Within PBE+D3, Mo3K2O10 [C2/c] is found to have a calculated energy gap of 3.31 eV.
Within r2SCAN+D4, calcite-type MgCO3 is found to have a mean atomic volume of 9.2 Å³ per atom. Experimentally, it has a volume of 9.30 Å³/atom (diffraction).
Within r2SCAN+D3, Hg3AsS4Cl [P63mc] is found to have a cell parameter a of 7.487 Å and a lattice constant c of 8.974 Å. Experimentally, it has a = 7.451, c = 9.003 Å (hexagonal).
fluorite-type CoSi2 [Fm-3m] was studied in PBE0, where its cell parameter a equals 5.293 Å. In the lab, it shows a = 5.365 Å.
Within PBE, Heusler InHfPd2 is found to have a magnetic moment per atom of 0.00 μB/atom.
Within RPBE, double perovskite TaYSr2O6 is found to have a formation energy from the elements of -3.00 eV/atom.
Within r2SCANh, HgCl2 [Pnma] (on the r2SCAN+rVV10 structure) is found to have a calculated minimum direct band gap of 3.96 eV. In experiments on it, the band gap is 4.4 eV.
tetragonal LaC2 was studied in vdW-DF2, where its mean atomic volume equals 18.3 Å³ per atom. In the lab, LaC2 (I4/mmm) shows a volume of 16.95 Å³/atom (diffraction).
Within DD-r2SCANH with spin-orbit coupling, P2Se5 [P21/c] (structure relaxed with r2SCAN+rVV10) is found to have a calculated energy gap of 2.19 eV.
MoI2 [Cmce] was studied in r2SCAN+rVV10, where its mean atomic volume equals 35.1 Å³ per atom. Experimentally, it has a volume of 34.64 Å³/atom (diffraction).
CeIr2 [Fd-3m] was studied in PBEsol, where its formation energy from the elements equals -0.72 eV/atom.
Within HSE06, WCl4 [C2/m] is found to have a spin magnetic moment of W of 0.00 μ_B.
h-MnHoO3 was studied in HSE06 (remark: 4f levels left out), where its calculated minimum direct band gap equals 2.66 eV. Experimentally, it has an optical gap of 1.35 eV (powder, absorption edge).
K2NiF4-type RuSr2O4 was studied in RPBE, where its longitudinal sound speed equals 5.95 km/s, its transverse acoustic velocity equals 3.29 km/s and its θ_Debye equals 449 K. When RuSr2O4 (I4/mmm) is measured, the Debye temperature is 410 K (calorimetric, T^3 term of the specific heat).
Within r2SCAN0, Bi12GeO20 [I23] is found to have a formation energy from the elements of -1.27 eV/atom.
Mg3SrSiN4 [I41/a] was studied in vdW-DF3-opt2, where its calculated minimum direct band gap equals 2.91 eV.